| Formula | Symmetry | lab value | Method | Atomic volume [A^3/atom] |
|---|---|---|---|---|
| NbS2Cl2 | No. 12 | volume = 21.75 Å³/atom (diffraction) | r²SCAN | 23.1 |
| B2 AlRh | No. 221 | - | vdW-DF-cx | 13.2 |
| antifluorite K2O | No. 225 | volume = 22.22 Å³/atom (diffraction) | revPBE+D3 | 21.8 |
| Pb3(B3O7)(NO3) | Pnma | volume = 13.46 Å³/atom (293 K, diffraction) | HSE06+D3 | 13.3 |
| HoPt2 | Fd-3m | volume = 18.23 Å³/atom (diffraction) | vdW-DF2 | 20.5 |
| TbB2 | P6/mmm | volume = 12.20 Å³/atom (diffraction) | MS2 | 11.9 |
| Ir2Gd | No. 227 | volume = 17.93 Å³/atom (diffraction) | LDA | 17.3 |
| cotunnite-type PbBr2 | Pnma | volume = 30.34 Å³/atom (diffraction) | vdW-DF-cx | 29.8 |